Compound	Symmetry	Method	Calculated band-gap energy [eV]	experiment
Ca2CoRuO6	R-3, No. 148	r2SCAN+rVV10	0.63	-
LiAg3Ru2O6	C2/m, No. 12	PBE	0.00	band gap = 0.1 eV (powder, optical conductivity)